* In$_3$GaSe$_3$S (Cm), under uniaxial strain of +0.5% in the [001] direction: r²SCAN+D3(BJ) (remark: without LO-TO splitting) highest Γ-point phonon frequency 287 cm⁻¹
* Ta$_2$V$_3$Mn (R$\bar{3}$m): HSE06 (remark: without LO-TO splitting) highest Γ-point phonon frequency 429 cm⁻¹
* MgZn$_2$O$_3$ (P$\bar{3}$m1): PBEsol (remark: without LO-TO splitting) highest Γ-point phonon frequency 559 cm⁻¹
* Nb$_2$RuAg (P4/mmm): r²SCAN (remark: without LO-TO splitting) highest Γ-point phonon frequency 247 cm⁻¹
* La4N2S3 (C2/c): r²SCAN (remark: without LO-TO splitting) highest Γ-point phonon frequency 539 cm⁻¹
* CrSiTe3 (R-3): r²SCAN+D3(BJ) (remark: without LO-TO splitting) highest Γ-point phonon frequency 518 cm⁻¹ [experimental value: highest zone-centre phonon 518.4 cm⁻¹ (single crystal, high-resolution Raman)]
* NaMg$_2$AlS$_4$ (I$\bar{4}$2m), (100) in-plane biaxial strain of +2.4%: r²SCAN+D3(BJ) (remark: without LO-TO splitting) highest Γ-point phonon frequency 441 cm⁻¹
* RbYSeTe (R3m): SevenNet-0 (machine-learned potential) (remark: without LO-TO splitting) highest Γ-point phonon frequency 169 cm⁻¹
* In$_2$Al$_2$NP$_3$ (Pmm2), under uniaxial strain of -3% in the [010] direction: PET-OMAD-S (machine-learned potential) (remark: without LO-TO splitting) highest Γ-point phonon frequency 639 cm⁻¹
* Zr$_3$PtSe$_8$ (P$\bar{3}$m1), at 6 GPa: GFN1-xTB (tight binding) (remark: doubtful: it relaxed to a cell whose proportions differ from the given one's by over 8%; without LO-TO splitting) highest Γ-point phonon frequency 239 cm⁻¹
* Ag$_2$HgSnS$_3$Se (Cm), uniaxial ε_[010] = +2%, ε$_⊥$ = 0: PET-MAD-S 1.6 (machine-learned potential) (remark: without LO-TO splitting) highest Γ-point phonon frequency 312 cm⁻¹
* Cu$_2$ZnSiSe$_2$Te$_2$ (Fmm2), under uniaxial strain of -1% in the [001] direction: r²SCAN (remark: without LO-TO splitting) highest Γ-point phonon frequency 371 cm⁻¹
* ZrTaRh2 (P4/mmm): PBEsol (remark: without LO-TO splitting) highest Γ-point phonon frequency 190 cm⁻¹
* rhombohedral Bi, under uniaxial strain of +3% in the [1$\bar{1}$00] direction: BEEF-vdW (remark: without LO-TO splitting) highest Γ-point phonon frequency 104 cm⁻¹ [experimental value: unstrained Bi (rhombohedral, R-3m): highest zone-centre phonon 90 cm⁻¹ (single crystal, 300 K, Raman scattering)]
* In$_2$Ag$_2$SnSb (P4mm): HSE06 (remark: without LO-TO splitting) highest Γ-point phonon frequency 118 cm⁻¹
* InAl$_2$NAs$_2$ (Cm), at 4 GPa: PBEsol (remark: without LO-TO splitting) highest Γ-point phonon frequency 656 cm⁻¹
* YIn (Cmcm): PBEsol (remark: without LO-TO splitting) highest Γ-point phonon frequency 172 cm⁻¹
* TiPt$_2$Se$_3$Te$_3$ (P3m1): rVV10 (remark: without LO-TO splitting) highest Γ-point phonon frequency 254 cm⁻¹
* InAl3As4 (Pmm2): PBEsol (remark: without LO-TO splitting) highest Γ-point phonon frequency 369 cm⁻¹
* P$_2$O$_2$S (P$\bar{3}$m1): r²SCAN (remark: without LO-TO splitting) highest Γ-point phonon frequency 1221 cm⁻¹
* VCo$_2$Zn (P4/mmm): r²SCAN (remark: without LO-TO splitting) highest Γ-point phonon frequency 295 cm⁻¹
* Co$_3$Al (Fm$\bar{3}$m): HSE06 (remark: doubtful: the run may have ended in a false, metastable or unconverged electronic or spin state; without LO-TO splitting) highest Γ-point phonon frequency 340 cm⁻¹
* HfIrCu$_4$ (F$\bar{4}$3m): PBEsol (remark: without LO-TO splitting) highest Γ-point phonon frequency 373 cm⁻¹
* Zr$_6$PtPd (Pm$\bar{3}$): MACE-MPA-0 (machine-learned potential) (remark: without LO-TO splitting) highest Γ-point phonon frequency 177 cm⁻¹
* Sc$_3$HfZr$_2$Ni$_6$ (C2/m): PET-MAD-S 1.6 (machine-learned potential) (remark: without LO-TO splitting) highest Γ-point phonon frequency 236 cm⁻¹
* SnNb2O6 (C2/c), -3% biaxial strain in the (001) plane: r²SCAN (remark: without LO-TO splitting) highest Γ-point phonon frequency 912 cm⁻¹
* Pd$_2$Ag$_2$Al (I4/mmm): r²SCAN (remark: without LO-TO splitting) highest Γ-point phonon frequency 332 cm⁻¹
* Y6SnGeC2 (Fm-3m): r²SCAN (remark: without LO-TO splitting) highest Γ-point phonon frequency 500 cm⁻¹
* Mg$_2$Pb$_3$S$_3$Se$_2$ (R$\bar{3}$m), (10$\bar{1}$0) in-plane biaxial strain of -2%: PBEsol (remark: without LO-TO splitting) highest Γ-point phonon frequency 299 cm⁻¹
* AlNbO$_4$ (F$\bar{4}$3m): PBEsol (remark: without LO-TO splitting) highest Γ-point phonon frequency 1024 cm⁻¹
* Hg5Zn2S7 (I-4m2): PET-OMat-S (machine-learned potential) (remark: without LO-TO splitting) highest Γ-point phonon frequency 271 cm⁻¹
* MgSc$_2$HfN$_4$ (P2/m): PBEsol (remark: without LO-TO splitting) highest Γ-point phonon frequency 671 cm⁻¹